Calculations on K₂MgBr₄ (No. 139) with r2SCAN+rVV10 yield a volume of 31.8 Å³/atom.
With r2SCAN+U+rVV10, we obtain for Mg3NiO4 (Pm-3m) a volume of 9.2 Å³/atom.
Calculations on HfSe₂I₂ (No. 12) with HSE06+D3 yield a volume of 30.1 Å³/atom.
In the lab, CuGeO3 (Pmma) shows a volume of 11.98 Å³/atom (diffraction). With DFT-r2SCAN, we obtain for CuGeO₃ (No. 14) a volume of 10.2 Å³/atom.
As measured, Ba2InRuO6 (P-3m1) has a volume of 14.34 Å³/atom (diffraction). Calculations on Ba₂InRuO₆ (No. 164) with DFT-r2SCAN yield a volume of 14.4 Å³/atom.
When NaBaGaS3 (Pnma) is measured, the volume is 24.86 Å³/atom (296 K, diffraction). Calculations on NaBaGaS3 (Pnma) with DFT-HSE06 yield a volume of 25.4 Å³/atom.
With HSEsol, we obtain for Al₃₂Ge₁₆Te₁₅S (No. 81) a volume of 25.9 Å³/atom.
Calculations on Mg₂ZrSn(SO₄)₆ (No. 146) with r2SCANh yield a volume of 13.8 Å³/atom.
Calculations on Zr6Al24C24O (P31m) (no spin) with DFT-r2SCAN yield a volume of 11.8 Å³/atom.
Calculations on SrSiTeO₆ (No. 149) with DFT-r2SCAN yield a volume of 12.8 Å³/atom.
With DFT-r2SCAN, we obtain for Y₂B₄C (No. 55) a volume of 11.5 Å³/atom.
Calculations on TaWO₅ (No. 15) with r2SCAN+rVV10 yield a volume of 12.0 Å³/atom.
Calculations on Sr₂MgTeO₆ (No. 12) with DFT-HSE06 yield a volume of 12.4 Å³/atom.
Calculations on Nb5Si4 (Pnma) with DFT-r2SCAN yield a volume of 15.8 Å³/atom.
With HSEsol, we obtain for Cs₇BaHg₄Ge₄Te₁₆ (No. 5) a volume of 36.1 Å³/atom.
With r2SCAN+rVV10, we obtain for MgZn₂P₂ (No. 164) a volume of 17.1 Å³/atom.
In the lab, Ca3CoMnO6 (R-3c) shows a volume of 11.58 Å³/atom (diffraction). With DFT-r2SCAN, we obtain for Ca₃CoMnO₆ (No. 167) a volume of 11.4 Å³/atom.
Calculations on MgZnSn₂As₂P₂ (No. 5) with DFT-r2SCAN yield a volume of 25.1 Å³/atom.
With DFT-r2SCAN, we obtain for Ca2LaO2(AsO4) (Cmc21) (no spin) a volume of 14.7 Å³/atom.
Calculations on Pm₁₅YSe₈O₄₈ (No. 1) with DFT-r2SCAN yield a volume of 12.9 Å³/atom.
Calculations on Sr₃Hg₂ (No. 127) with DFT-r2SCAN yield a volume of 36.3 Å³/atom.
With r2SCAN+rVV10, we obtain for Tl₂ThSe₃ (No. 11) a volume of 31.9 Å³/atom.
With DFT-r2SCAN, we obtain for Cs3AcF6 (P21/c) a volume of 26.3 Å³/atom.
Calculations on Ru3Al2B2 (Cmmm) with DFT-r2SCAN yield a volume of 11.1 Å³/atom.